Simulation summary

AuBiSr (#186) by r²SCAN+rVV10 => average volume per atom 29 A^3/atom [experiment: AuBiSr (P63/mmc): volume 28.80 Å³/atom (diffraction)]
Au3InPb (#14) by r²SCAN => average volume per atom 23 A^3/atom
BiCsLa2 (#139), no spin by GGA-PBE => average volume per atom 50 A^3/atom
Br6MgNaSc (#5) by r²SCAN+rVV10 => average volume per atom 29 A^3/atom